Computed values

| Crystal | Space group | System | measured | Functional | Remark | Result |
|---|---|---|---|---|---|---|
| Al7As6Sb | R3m | neutral Al vacancy (site 2 of 7), 42-atom cell | - | MS1 | - | calculated widest gap near the Fermi level 0.660 eV; calculated gap between filled and empty levels 0.000 eV |
| Ti4Co3Ni | Amm2, #38 | - | - | r2SCAN+rVV10 | - | volume 13.0 Å³/atom |
| AgAu3Sn | Cm, #8 | - | - | PET-OMat-S (machine-learned potential) | - | volume 19.1 Å³/atom |
| HfZr2TiO8 | Imm2, #44 | (100) face, thickness t = 10.1 Å | - | SOGGA | doubtful: it includes the strain energy of another functional's geometry | surface energy 1.05 J/m2 |
| Hf4Ti2CN5 | P3m1, #156 | neutral C vacancy (V_C), 48-atom simulation cell, with respect to the elemental phases | - | HSE | doubtful: it includes the strain energy of another functional's geometry | defect formation energy 2.21 eV |
| IrPdCuGa | F-43m | neutral Cu-on-Ga antisite, 32-atom cell | - | GGA-PBEsol | - | density of states within about 0.4 eV of the Fermi level 0.563 states/eV per atom |
| Mg2MnI6 | P-31m | - | - | r2SCAN+rVV10 | - | lattice constant a 7.174 Å; lattice constant c 6.864 Å; density 4.695 g/cm³; mean distance to the nearest neighbour 2.908 Å; mean spacing of the layers 6.864 Å |
| W2AgCuAl8 | P312, #149 | neutral Al vacancy (V_Al) (next to 1 Ag, 8 Al, 1 Cu and 2 W), calculated in a cell of 36 atoms | - | r2SCAN+SOC | - | density of states within about 0.4 eV of the Fermi level 0.485 states/eV per atom |
| Y7FeI12 | R-3, #148 | - | - | r2SCAN+rVV10 | - | largest spin moment on one atom 0.796 μB |
| RuPdGa2 | - | (110) slab, ~9 Å thick, outermost Ga replaced by Al | - | HSE | - | calculated band gap 0.00 eV |
| TaPt2 | I4/mmm, #139 | (110) face, thickness t = 4.8 Å | - | AM05 | doubtful: it includes the strain energy of another functional's geometry | surface energy 2.18 J/m2 |
| W2Ni5Pt | C2, #5 | middle dopant pair | - | r2SCAN+SOC | doubtful: it includes the strain energy of another functional's geometry | interaction energy of the pair (negative for attraction) -0.293 eV |
| BiSeCl | Pnma | - | - | DFT-LDA | doubtful: it includes the strain energy of another functional's geometry | energy of formation -0.72 eV/atom |
| ZnGa4GeN6 | Cm, #8 | neutral antisite Ge on the N sublattice (Ge_N) (site 3 of 4), calculated in a cell of 36 atoms | - | DD-RSH-CAM | - | calculated widest gap near the Fermi level 0.999 eV; calculated gap between filled and empty levels 0.999 eV; net spin moment of the cell 1 μB; largest spin moment on one atom 0.238 μB |
| Ga2TeS | C2/m | sheet, 1 layer | - | HISS | - | calculated band gap 2.50 eV |
| CuSbTe | Pnma, #62 | - | - | MACE-MPA-0 (machine-learned potential) | without LO-TO splitting | top optical phonon 170 cm-1 |
| LaY3Ni14 | R3m, #160 | - | - | r²SCAN | - | density of states within about 0.4 eV of the Fermi level 0.835 states/eV per atom; spin polarisation near the Fermi level -35.04 %; largest spin moment on one atom 0.480 μB; energy of mixing from Y2Ni7 and La2Ni7 in the R-3m structure 8.474 meV/atom |
| MgNi2Cu3 | C2/m, #12 | Pt replacing Cu (Pt_Cu), 1/18 substitution | - | SevenNet-l3i5 (machine-learned potential) | - | substitution energy -0.91 eV |
| ZrRhSn | P-62c, #190 | Pb replacing Sn (Pb_Sn), 1/12 substitution | - | r²SCAN | - | substitution energy 0.82 eV |
| Ca2SnO4 | Pbam, #55 | C replacing O (C_O) (5-fold site), 1/32 substitution | - | HLE17 | - | net spin moment of the cell 2.005 μB; largest spin moment on one atom 0.934 μB |
| Co3GaAl3 | R-3m, #166 | neutral Co vacancy (V_Co), calculated in a cell of 28 atoms | - | GGA-PBEsol | - | mean outward shift of the defect site's first shell of neighbours -0.007 Å; largest shift of a host atom 0.076 Å |
| RuCo2Rh3Al6 | Pmm2 | - | - | HSE | - | volume 12.5 Å³/atom |
| MgCoCuO3 | Pmn21, #31 | - | - | HSE | - | largest spin moment on one atom 2.638 μB |
| Ag5In3 | Cmmm, #65 | Pt replacing Ag (Pt_Ag) (site 1 of 3), 1/20 substitution | - | optB88-vdW | doubtful: it includes the strain energy of another functional's geometry | substitution energy -0.42 eV |
| CsCo2Se2 | I4/mmm, #139 | Zn replacing Co (Zn_Co), with 10% zinc | - | HSE | - | density of states within about 0.4 eV of the Fermi level 0.005 states/eV per atom; net spin moment of the cell 22 μB; largest spin moment on one atom 2.492 μB |
| karelianite (V2O3) | - | - | volume 9.91 Å³/atom (diffraction) | GGA-PBEsol | doubtful | volume 9.4 Å³/atom |
| BaLaZn2Si2 | P-3m1 | (11-20) surface, 4.2 Å film | - | r²SCAN | - | mean distance to the nearest neighbour 2.610 Å; distance between the film's outermost nuclei 2.664 Å; shortest distance between two atoms 2.318 Å |
| TaWCr2 | Fm-3m, #225 | (110) face, thickness t = 6.4 Å | - | r²SCAN | - | mean distance to the nearest neighbour 2.576 Å; distance between the film's outermost nuclei 4.370 Å; shortest distance between two atoms 2.551 Å |
| Hf2RuRh | P4/mmm, #123 | (110) face, thickness t = 4.5 Å | - | HSE | - | work function 4.03 eV |
| SrCa4O5 | C2/m, #12 | (010) face, thickness t = 5.1 Å | - | r²SCAN | - | surface energy 1.72 J/m2 |
| SiBiTe3 | - | Ge replacing Bi (Ge_Bi) in a sheet, 1/6 substitution | - | sX-LDA | - | calculated widest gap near the Fermi level 1.060 eV; net spin moment of the cell 1 μB; largest spin moment on one atom 0.098 μB |
| WRuCu2Al6 | Amm2, #38 | neutral antisite W on the Cu sublattice (W_Cu) (14-fold site), calculated in a cell of 30 atoms | - | optB88-vdW | - | density of states within about 0.4 eV of the Fermi level 0.404 states/eV per atom |